Calculated properties

Crystal & Symmetry & Case & Method & Remark & Result & experiment \\
\hline
cubic Rb$_2$TeBr$_6$ & - & - & PBE0 & - & formation energy per atom -1.12 eV atom⁻¹ & - \\
BaCoF4 & Cmc21 & - & r2SCAN+rVV10 & - & volume per atom 14.5 Å^3/atom & volume = 15.11 Å³/atom (296 K, diffraction) \\
TmAu3 & Pmmn & - & vdW-DF2 & - & formation energy per atom -0.78 eV atom⁻¹ & - \\
RbSc(SeO$_3$)$_2$ & P6$_3$mc & - & vdW-DF-cx & - & volume per atom 16.4 Å^3/atom & volume = 16.57 Å³/atom (298 K, diffraction) \\
Tl$_2$CeP$_2$S$_7$ & P2$_1$/c & on the r2SCAN+rVV10 structure & HISS & - & calculated bandgap 3.56 eV & - \\
copper manganese oxide (CuMnO$_2$) & C2/m & - & BEEF-vdW & - & volume per atom 12.2 Å^3/atom & volume = 11.38 Å³/atom (diffraction) \\
rock-salt SrSe & Fm-3m & - & LAK & without LO-TO splitting & ω$_{max}$(Γ) 138 1/cm & zone-centre TO phonon = 141 cm⁻¹ \\
tetragonal CsAuCl$_3$ perovskite & I4/mmm & - & r2SCANh & - & calculated min. direct gap 1.43 eV & - \\
chromium chloride (CrCl$_3$) & C2/m & - & optB86b-vdW & - & volume per atom 22.1 Å^3/atom & CrCl3 (P3212): volume = 22.60 Å³/atom (diffraction) \\
Eu$_9$MgB$_{20}$O$_{41}$S$_2$ & P6$_3$/m & - & RPBE & it relaxed far from the starting structure & volume per atom 10.8 Å^3/atom & - \\
hcp Lu & - & - & HSE06 & - & modulus of elasticity in shear (isotropic) 37.6 GPa; isotropic modulus of elasticity E 89.4 GPa; isotropic transverse contraction ratio 0.188; single-crystal elastic constant C11 98.1 GPa; single-crystal elastic constant C12 32.8 GPa; single-crystal elastic constant C13 13.7 GPa & shear modulus = 27.1 GPa (hcp, 300 K), Young's modulus = 68.6 GPa (CRC handbook value), Poisson's ratio = 0.261 (hcp), C11 = 86.2 GPa (single crystal), C12 = 32 GPa (hcp, single crystal, 300 K, adiabatic), C13 = 28 GPa (single crystal, ultrasonic) \\
wadeite-type K$_2$Si$_4$O$_9$ & - & - & BLYP & - & formation energy per atom -2.66 eV atom⁻¹ & K2Si4O9 (β): formation enthalpy = -4330.4 kJ/mol (298 K) \\
intermetallic HfRh & Pm$\bar{3}$m & - & r2SCAN+D4 & - & m$_{spin}$(Rh) 0.00 Bohr magnetons & - \\
rock-salt EuS & Fm-3m & - & r2SCAN+D4 & - & lattice parameter a 5.850 angstrom & a = 5.968 Å (fcc, 298 K) \\
wolframite-type InNbO$_4$ & - & - & LDA & - & lattice parameter a 4.808 angstrom; b 5.739 angstrom; lattice parameter c 5.102 angstrom; unit-cell angle β 90.91 deg & a = 4.843, b = 5.771, c = 5.149 Å (powder X-ray diffraction at ambient conditions, on the paper's own axes) \\
beryllium aluminum oxide (BeAl$_2$O$_4$) & Pnma & - & B3LYP & - & single-crystal elastic constant C33 521 GPa; single-crystal elastic constant C44 144 GPa; single-crystal elastic constant C66 135 GPa & - \\
zinc-blende ZnS & F-43m & - & OFR2 & - & lattice parameter a 5.357 angstrom & a = 5.41 Å (cubic (c-ZnS)) \\
intermetallic Fe$_2$MnGa & Fm$\bar{3}$m & - & r2SCAN0 & - & volume per atom 14.2 Å^3/atom & - \\
Hf$_2$InC MAX phase & - & - & r2SCANh & - & T$_D$ 386 K & Debye temperature = 330 K (211 MAX phase, calorimetric) \\
B$_4$C & Cm & - & LAK & in the model cell's axes, which needn't be the real crystal's & single-crystal elastic constant C11 533 GPa; single-crystal elastic constant C12 85.9 GPa; single-crystal elastic constant C13 84.9 GPa; single-crystal elastic constant C33 582 GPa; single-crystal elastic constant C44 226 GPa; single-crystal elastic constant C66 203 GPa & - \\
half-Heusler DyNiSb & - & - & r2SCAN+rVV10 & - & volume per atom 20.7 Å^3/atom & volume = 20.92 Å³/atom (diffraction) \\
FeOCl & Pmmn & - & HSEsol & - & lattice parameter a 3.281 angstrom; b 3.742 angstrom; lattice parameter c 8.329 angstrom & a = 3.79 Å (on the paper's own axes) \\
fluorite-type AuGa$_2$ & - & - & MS2 & - & lattice parameter a 6.069 angstrom & a = 6.095 Å (cubic) \\
alpha-Ta5Si3 & I4/mcm & - & PET-OMATPES (a learned potential that was trained on r2SCAN), at its own relaxed structure and not DFT's & - & volume per atom 15.8 Å^3/atom & volume = 15.76 Å³/atom (diffraction) \\
wurtzite CdSe & - & - & PBEsol & - & lattice parameter a 4.302 angstrom; lattice parameter c 7.019 angstrom & a = 4.309, c = 7.021 Å (hexagonal) \\
chalcopyrite ZnSnP2 & I-42d & on the r2SCAN+D4 structure & r2SCAN & - & high-frequency dielectric constant 10.5 & electronic permittivity = 8.08 (chalcopyrite, 300 K) \\
alpha-TeO$_2$ & - & - & r2SCAN+D4 & - & total (electronic + ionic) dielectric constant 21.5 & static permittivity = 23.4 (single crystal, 298 K) \\
CuSO4 & Pnma & - & rVV10 & - & lattice parameter a 8.503 angstrom; b 6.710 angstrom; lattice parameter c 4.918 angstrom & a = 8.396, b = 6.676, c = 4.827 Å (100 K, diffraction, on the paper's own axes) \\
orthorhombic NdFeO$_3$ & - & - & rVV10 & - & volume per atom 12.3 Å^3/atom & volume = 11.82 Å³/atom (293 K, diffraction) \\
alpha-KHF$_2$ & - & - & PBE+D3 & - & calculated min. direct gap 7.14 eV & - \\
iron germanide (FeGe$_2$) & I4/mcm & - & HSE06+D3 & - & m$_{spin}$(Fe) 2.52 Bohr magnetons & ordered moment = 1.2 μB (for Fe) \\
cesium bismuth bromide (Cs$_3$Bi$_2$Br$_9$) & P$\bar{3}$m1 & - & HSE06, corrected for spin-orbit coupling & - & formation energy per atom -1.30 eV atom⁻¹ & - \\